DFT results

Formula  Symmetry  experiment  Theory  Volume [Å3/atom]
In1 Se2 Tl1  C2/m, #12  In1 Se2 Tl1 (I4/mcm): volume 27.90 Å³/atom (diffraction)  r2SCAN+rVV10  26.5
Al1 Ge1 K4  P4/nmm, #129  -  r²SCAN  50.9
Al2 Bi1 Se4  P4/nnc, #126  -  r2SCAN+rVV10  27.0
Hf2Ge2Te5Se  P3m1  -  r2SCAN+rVV10  29.1
Ca1 H1 In1 Sn1  P3m1, #156  -  r2SCAN+rVV10  22.6
SrIn6  R-3m  -  r²SCAN  28.6
Cl2 S1 Sc1 Y1  P3m1, #156  -  r2SCAN+rVV10  22.2
ZnAs2  I4122  ZnAs2 (P21/c): volume 23.29 Å³/atom (diffraction)  r²SCAN  21.5